Calculated properties

DFT (r2SCAN) predicts that LiMgAlF₆ in P4₂nm (temperature: 300) has a largest principal value of the r2SCAN BTE lattice thermal conductivity tensor at room temperature of 7.26 W/(m·K), an isotropic average of the lattice thermal conductivity tensor at room temperature without isotopic disorder (phonon Boltzmann equation, r2SCAN meta-GGA) of 7.14 W/(m·K), a 4ph scattering rate Γ_4ph normalised by the total rate for heat-carrying modes at room temperature (BTE with r2SCAN force constants) of 8.0 %, a phonon mean free path at which the normalized cumulative κ_L reaches 0.5 (BTE with r2SCAN, T = 300 K) of 20.2 nm, a κ_lat along the a axis at room temperature from the phonon Boltzmann equation in r2SCAN of 7.26 W/(m·K) and a component of the lattice thermal conductivity tensor along b at room temperature (DFT-r2SCAN, BTE) of 7.26 W/(m·K).

HSE06, with r2SCAN's spin-orbit correction predicts that Bi2MgO2F4 in P21/c (wavelength: 248, thickness: 2000, diameter: 80, bias: 5, gap: HSE06, bands: semilocal) has a computed energy gap of the photodiode's absorbing layer of 3.92 eV.

hybrid DFT (HSE06) predicts that diphosphorus triselenide (P₂Se₃) in P2₁/c has a computed smallest direct band-gap energy E_g,dir of 2.63 eV.

r2SCAN+rVV10 predicts that Ca₆N₂Te₃ in R3̄c has a crystal density of 4.00 g cm⁻³, an E_compound − E_competing phases of -76 meV/atom and a cohesive energy (E_coh) of 4.34 eV/atom.

DFT-PBEsol predicts that Pa₂CdC in P6₃/mmc has an enthalpy of formation of -0.2 eV/atom.

r2SCAN+U gives lanthanum cobalt manganite (La₂CoMnO₆) in P2₁/c a max. atomic moment of 2.76 Bohr magnetons, a μ_0M of 0.59 T and an energy gain of the FM state over the most stable alternative spin configuration of 25 meV per magnetic atom. In experiments on it, the saturation moment per atom is 0.568 μB (powder, 5 K, vibrating-sample magnetometry at 5 T).

DFT (r2SCAN) predicts that Li₂Ge₂Te₃ in R3̄m has a volume of 25 Å3/atom.

DFT-PBEsol predicts that Nb3Ga in Cmcm has a net spin moment of 0.0 μB per atom.

r2SCAN+rVV10 predicts that Y₅Si₃ in P6₃/mcm has a width of the hyperbolic energy window of 0.00 eV, a chroma C* of 3, a lightness index L* of 73, an a* (CIE 1976 L*a*b*) of 3, a b* value of -2 and a minimum plasma energy over polarizations of 1.74 eV.

r2SCAN+rVV10 predicts that the (601) surface of InSb in Pbam has a surface energy γ of 0.5 J/m².

DFT-PBEsol predicts that ZnSc₈Hf₆N₁₅(102̄) in C2/m has a surface energy γ of 1.5 J/m².

r2SCAN+U gives Ni₂Cr₂Ge₂O₉ in P3̄c1 a volume of 10 Å3/atom.

hybrid DFT (HSE06) gives ordered K₃Ta₁.₅Nb₁.₅O₁₂B₂ in Pmc2₁ a computed smallest direct band-gap energy E_g,dir of 3.95 eV and a computed band gap with SOC of 3.78 eV.

PBEsol, with independent particles gives Hf₃CN in R3m (gap: HSE06, wavelength: 193, period: 100, width: 30, height: 150) an optical constant n of the film at a wavelength of 193 nm of 2.12 and a film extinction coefficient at 193 nm of 1.78.

DFT-PBEsol predicts that Fe₄RuSi₅(101̄4) in R3̄m (NM calculation) has a surface energy γ of 2.4 J/m².

r2SCAN+rVV10 gives Mg₃VS₄ in P4/mmm (temperature: 300, grain: 20) a 4ph scattering rate Γ_4ph normalised by the total rate for heat-carrying modes at room temperature (BTE with r2SCAN force constants) of 14.7 % and a phonon mean free path at which the normalized cumulative κ_L reaches 0.5 (BTE with r2SCAN, T = 300 K) of 28.2 nm.

r2SCAN+rVV10 gives PbPtSe3 in Cmcm an enthalpy of formation of -0.4 eV/atom.

DFT (r2SCAN) predicts that YSbO₄(102̄) in P1̄ has a surface energy γ of 1.4 J/m².

AMSET without the carriers' screening of phonons (r2SCAN's bands fitted to HSE06's, with spin-orbit coupling) predicts that TlCuHfTe₃ in P2₁/m (temperature: 600, bands: hse06, carriers: electrons, doping: 19) has a Seebeck coefficient calculated with AMSET at 600 K and an electron concentration of 10¹⁹ cm⁻³ of -435 μV K⁻¹, a maximum n-type power factor at 600 K (AMSET) of 21.4 μW/(cm K²), an n-type PF_max at 600 K (AMSET, best axis) of 41.9 μW/(cm K²), an AMSET peak σS² along the most favourable axis divided by σS² along the least favourable axis at equal n-type doping and 600 K of 5.8 and a maximum figure of merit zT under electron doping at 600 K using an assumed lattice thermal conductivity of 0.67.

DFT (r2SCAN) predicts that the (11-21) surface of BaMg3Zn2 in P6/mmm has a surface energy γ of 0.7 J/m².

hybrid DFT (HSE06) gives Mg6GeSe2S6 in Fm-3m a computed smallest direct band-gap energy E_g,dir of 1.90 eV, a crystal density of 3.25 g cm⁻³ and an E_compound − E_competing phases of 94 meV/atom.

DFT (r2SCAN) predicts that Sr₂OI₂ in Ibam has a net spin moment of 0.0 μB per atom.

phonons alone in r2SCAN, at 300 K predicts that Ag₃Au₃In in Cm has a mean free path of conduction electrons at room temperature with the r2SCAN meta-GGA of 18.3 nm.

r2SCAN+rVV10 predicts that InAsSe₃ in Pnma has a bulk modulus K of 25 GPa.